DFT results

## Mo (space group Im-3m)
DFT-PBE results
C44: 102.6 GPa
ν (Hill average): 0.299
longitudinal acoustic velocity (polycrystalline average): 6.450 km/s
polycrystalline transverse sound velocity: 3.454 km/s
Θ_D (elastic): 458.0 K
experiment: C44 = 106.8 GPa (bcc, single crystal, 298 K, adiabatic), Poisson's ratio = 0.32, longitudinal speed of sound = 6250 m/s (298 K), transverse speed of sound = 3350 m/s (298 K), Debye temperature = 450 K (compiled low-temperature limit)

## rhombohedral Bi2O6Te (space group R-3)
MACE-MPA-0 (machine-learned potential) results
C44: 21.53 GPa
ν (Hill average): 0.254
longitudinal acoustic velocity (polycrystalline average): 2.414 km/s
polycrystalline transverse sound velocity: 1.386 km/s
Θ_D (elastic): 180.3 K

## cubic Fe2Ni (space group Fm-3m)
DFT-PBEsol results
C44: -10.20 GPa

## tetragonal Co3Fe3Ga2Ni2 (space group P4mm)
MACE-MPA-0 (machine-learned potential) results
C44: 120.5 GPa

## tetragonal As2B4PSb (space group P-42m)
GFN1-xTB (tight binding) results
C44: 136.4 GPa
ν (Hill average): 0.190
Vickers hardness (empirical model): 17.25 GPa
longitudinal acoustic velocity (polycrystalline average): 7.519 km/s
polycrystalline transverse sound velocity: 4.651 km/s
Θ_D (elastic): 639.9 K

## trigonal InLiS2 (space group P3m1)
MACE-MPA-0 (machine-learned potential) results
C44: 12.10 GPa
ν (Hill average): 0.309
longitudinal acoustic velocity (polycrystalline average): 4.082 km/s
polycrystalline transverse sound velocity: 2.145 km/s
Θ_D (elastic): 248.6 K

## MgGeN2 (space group R3m)
MACE-MPA-0 (machine-learned potential) results
C44: 46.62 GPa
ν (Hill average): 0.278
longitudinal acoustic velocity (polycrystalline average): 7.093 km/s
polycrystalline transverse sound velocity: 3.933 km/s
Θ_D (elastic): 561.8 K

## tetragonal GaIn2Sb3 (space group I-4m2)
PET-OMAD-S (machine-learned potential) results
C44: 29.79 GPa
ν (Hill average): 0.285
Vickers hardness (empirical model): 3.338 GPa
longitudinal acoustic velocity (polycrystalline average): 3.608 km/s
polycrystalline transverse sound velocity: 1.977 km/s
Θ_D (elastic): 205.6 K

## CsCl-type AlRh
DFT-r2SCAN results
C44: 123.2 GPa
ν (Hill average): 0.289
longitudinal acoustic velocity (polycrystalline average): 6.640 km/s
polycrystalline transverse sound velocity: 3.618 km/s
Θ_D (elastic): 508.0 K

## rhombohedral CHfMoN (space group R3m)
SevenNet-l3i5 (machine-learned potential) results
C44: 96.67 GPa
ν (Hill average): 0.379
longitudinal acoustic velocity (polycrystalline average): 6.347 km/s
polycrystalline transverse sound velocity: 2.802 km/s
Θ_D (elastic): 420.6 K

## rhombohedral F6PbSi (space group R-3)
SevenNet-0 (machine-learned potential) results
C44: 22.86 GPa
ν (Hill average): 0.149
longitudinal acoustic velocity (polycrystalline average): 2.564 km/s
polycrystalline transverse sound velocity: 1.646 km/s
Θ_D (elastic): 215.1 K

## trigonal Co2Fe3Mn (space group P-3m1)
SevenNet-0 (machine-learned potential) results
C44: 56.36 GPa
ν (Hill average): 0.221
longitudinal acoustic velocity (polycrystalline average): 4.292 km/s
polycrystalline transverse sound velocity: 2.568 km/s
Θ_D (elastic): 382.8 K

## trigonal AsCHfMo (space group P3m1)
PET-OMAD-S (machine-learned potential) results
C44: 116.2 GPa
ν (Hill average): 0.275
longitudinal acoustic velocity (polycrystalline average): 5.546 km/s
polycrystalline transverse sound velocity: 3.088 km/s
Θ_D (elastic): 423.9 K

## trigonal Cd2MgSeTe2 (space group P3m1)
PET-MAD-S 1.6 (machine-learned potential) results
C44: 11.66 GPa
ν (Hill average): 0.349
longitudinal acoustic velocity (polycrystalline average): 3.392 km/s
polycrystalline transverse sound velocity: 1.634 km/s
Θ_D (elastic): 171.5 K

## CsScF4 (space group I-4m2)
SevenNet-l3i5 (machine-learned potential) results
C44: 4.81 GPa
ν (Hill average): 0.301
longitudinal acoustic velocity (polycrystalline average): 2.586 km/s
polycrystalline transverse sound velocity: 1.379 km/s
Θ_D (elastic): 162.7 K

## rhombohedral Bi2Se3 (space group R-3m)
PET-OMat-S+D3(BJ) (machine-learned potential) results
C44: 21.20 GPa
ν (Hill average): 0.283

## rhombohedral As2Ga7P5 (space group R3m)
SevenNet-0 (machine-learned potential) results
C44: 26.54 GPa
ν (Hill average): 0.317
Vickers hardness (empirical model): 4.360 GPa
longitudinal acoustic velocity (polycrystalline average): 4.970 km/s
polycrystalline transverse sound velocity: 2.575 km/s
Θ_D (elastic): 308.2 K

## trigonal ordered In0.5Ga0.5S0.25Se0.75 (space group P3m1)
SevenNet-0+D3(BJ) (machine-learned potential) results
C44: 6.92 GPa

## wurtzite InSb (space group P63mc), started as wurtzite
vdW-DF-C09 results
remark: doubtful
C44: 14.59 GPa
ν (Hill average): 0.322
Vickers hardness (empirical model): 2.557 GPa
longitudinal acoustic velocity (polycrystalline average): 3.405 km/s
polycrystalline transverse sound velocity: 1.745 km/s
Θ_D (elastic): 177.4 K
experiment: InSb (F-43m): Poisson's ratio = 0.298 (isotropic average of measured elastic constants), microindentation hardness = 220 kgf/mm², longitudinal speed of sound = 3.8 km/s, transverse speed of sound = 1.91 km/s (293 K), Debye temperature = 202 K

## rhombohedral MoO12Te3 (space group R-3)
PET-OMAD-S (machine-learned potential) results
C44: 135.4 GPa
ν (Hill average): 0.182
longitudinal acoustic velocity (polycrystalline average): 6.263 km/s
polycrystalline transverse sound velocity: 3.905 km/s
Θ_D (elastic): 547.7 K

## Ca2TiPbO6 (space group P4/mmm)
MACE-MPA-0 (machine-learned potential) results
C44: 47.66 GPa
ν (Hill average): 0.302
longitudinal acoustic velocity (polycrystalline average): 6.661 km/s
polycrystalline transverse sound velocity: 3.550 km/s
Θ_D (elastic): 496.0 K

## trigonal AsGa3NP (space group P3m1)
PET-MAD-S 1.6 (machine-learned potential) results
C44: 46.18 GPa

## ZrSeS (space group P-3m1)
PBE+D3(BJ) results
C44: 13.56 GPa
ν (Hill average): 0.213

## rock-salt CZr (space group Fm-3m)
rVV10 results
C44: 148.7 GPa
ν (Hill average): 0.207
longitudinal acoustic velocity (polycrystalline average): 8.140 km/s
polycrystalline transverse sound velocity: 4.949 km/s
Θ_D (elastic): 686.7 K
experiment: C44 = 159.3 GPa (single crystal, 298 K, carbon-deficient, ZrC0.89 to ZrC0.94), Poisson's ratio = 0.2 (face-centred cubic), longitudinal speed of sound = 8.24 km/s (298 K), Debye temperature = 617 K (NaCl type, 298 K, diffraction, X-ray Debye-Waller factors)

## LaScAl2O6 (space group P-3m1)
MACE-MPA-0+D3(BJ) (machine-learned potential) results
C44: 124.5 GPa

## δ-HfN
AM05 results
C44: 122.3 GPa
ν (Hill average): 0.257
longitudinal acoustic velocity (polycrystalline average): 6.052 km/s
polycrystalline transverse sound velocity: 3.463 km/s
Θ_D (elastic): 509.8 K
experiment: C44 = 150 GPa (rock salt), Poisson's ratio = 0.28 (sound velocity), Debye temperature = 421 K (calorimetric)

## L12 HfIr3
revPBE results
C44: 200.7 GPa
ν (Hill average): 0.263
longitudinal acoustic velocity (polycrystalline average): 4.860 km/s
polycrystalline transverse sound velocity: 2.755 km/s
Θ_D (elastic): 363.6 K

## trigonal AlN3ScY (space group P3m1), on the lattice of YScGaN3
PET-MAD-S 1.6 (machine-learned potential) results
C44: 116.9 GPa
ν (Hill average): 0.249
longitudinal acoustic velocity (polycrystalline average): 7.925 km/s
polycrystalline transverse sound velocity: 4.579 km/s
Θ_D (elastic): 666.3 K

## tetragonal AuH2Zn (space group P4/mmm)
PET-OMAD-S (machine-learned potential) results
remark: doubtful: it relaxed to a cell whose proportions differ from the given one's by over 8%
C44: 12.20 GPa
ν (Hill average): 0.335
longitudinal acoustic velocity (polycrystalline average): 2.978 km/s
polycrystalline transverse sound velocity: 1.484 km/s
Θ_D (elastic): 218.5 K

## rhombohedral ordered InP0.5Sb0.5 (space group R3m)
DFT-PBE results
C44: 20.33 GPa

## Li2HfWO6 (space group R3)
PET-OMat-S (machine-learned potential) results
C44: 110.2 GPa
ν (Hill average): 0.212
longitudinal acoustic velocity (polycrystalline average): 5.946 km/s
polycrystalline transverse sound velocity: 3.593 km/s
Θ_D (elastic): 532.0 K

## cubic Mn4N (space group Pm-3m)
DFT-PBEsol results
C44: 142.1 GPa
largest on-site spin moment: 2.980 μ_B
ν (Hill average): 0.233
longitudinal acoustic velocity (polycrystalline average): 7.667 km/s
polycrystalline transverse sound velocity: 4.521 km/s
Θ_D (elastic): 692.1 K
experiment: ordered moment = 3.53 μB (ε, for Mn, 300 K, corner site Mn I (0,0,0), neutron diffraction)